HSE06@PBE run on BaCdOS (space group Cmcm), on the lattice of BaZnOS finished: calculated minimum vertical band gap = 3.062 eV
LDA (VWN) run on sphalerite zinc selenide finished: calculated minimum vertical band gap = 1.106 eV [experiment: band gap = 2.6 eV (0 K)]
PBEsol run on Mg3ZnO4 (space group R-3m) finished: calculated minimum vertical band gap = 3.102 eV
HSE06 run on GaCaLi3Te4 (space group P-43m) finished: calculated minimum vertical band gap = 1.441 eV
PBEsol run on sodium gallate (space group R-3m) finished: calculated minimum vertical band gap = 3.349 eV
HSE06@PBE run on 2H-silicon carbide (space group P63mc) finished: calculated minimum vertical band gap = 5.080 eV [experiment: SiC (3C, F-43m): smallest direct gap = 6.0 eV (298 K)]
SCAN run on cesium tetrafluoroaluminate (space group I-4m2) finished: calculated minimum vertical band gap = 7.613 eV
rev-vdW-DF2 run on Mo2SeTe3 (space group P3m1), at 1 GPa finished: calculated minimum vertical band gap = 0.879 eV
HSE06@PBE run on y-yttrium disilicate, ε_[100] = +2%, uniaxial finished: calculated minimum vertical band gap = 7.131 eV
rVV10 run on SnGeSb4Te8 (space group R-3m) finished: calculated minimum vertical band gap = 0.193 eV
PBE run on Y3Si6N11 (space group P4bm), at 1.5 GPa finished: calculated minimum vertical band gap = 3.101 eV
PBE0@PBE run on Ga3P2As (space group P3m1) finished: calculated minimum vertical band gap = 2.808 eV
HSE06 run on AlN (space group P-6m2) finished: calculated minimum vertical band gap = 2.872 eV [experiment: AlN (F-43m): smallest direct gap = 5.93 eV (film, spectroscopic ellipsometry)]
PBE0@PBE run on K5SrCaP3 (space group I-4m2) finished: calculated minimum vertical band gap = 1.681 eV
HSE06@PBE run on MoSSe, sheet, -1.5% in-plane uniaxial strain perpendicular to the shortest lattice vector finished: calculated minimum vertical band gap = 2.420 eV
PBEsol run on Sn3TiO6 (space group P4/mmm) (remark: doubtful) finished: calculated minimum vertical band gap = 1.239 eV
r2SCAN+D3(BJ) run on Bi2As4SeTe8 (space group Cm), using the Bi2Sb4SeTe8 cell parameters finished: calculated minimum vertical band gap = 0.561 eV
r²SCAN run on WMoTe4, sheet finished: calculated minimum vertical band gap = 1.113 eV
PBEsol run on HfSTe, sheet, +2.4% in-plane biaxial strain (remark: doubtful: the gap is so narrow that the bands may be crossed or inverted) finished: calculated minimum vertical band gap = 0.595 eV
PBE run on ordered W0.75Mo0.25Te2 (space group P-6m2), ε_[11-20] = +2.4%, uniaxial finished: calculated minimum vertical band gap = 0.847 eV
GFN1-xTB (tight binding) run on Ge3Si11 (space group R3m), ε_[0001] = -0.5%, uniaxial finished: calculated minimum vertical band gap = 0.976 eV
B3LYP run on CuAu-ordered In0.5Ga0.5Sb (remark: doubtful: the run may have ended in a false, metastable or unconverged electronic or spin state) finished: calculated minimum vertical band gap = 0.438 eV [experiment: In0.5Ga0.5Sb (alloy, F-43m): band gap = 0.43 eV]
r²SCAN run on LuTa3O9 (space group P21/m), -2.25% biaxial strain in the (100) plane, other dimensions held finished: calculated minimum vertical band gap = 4.146 eV
HSE06@PBE run on mixed-valence perovskite AuCsI3 finished: calculated minimum vertical band gap = 1.211 eV [experiment: band gap = 1.06 eV (powder, optical absorption edge)]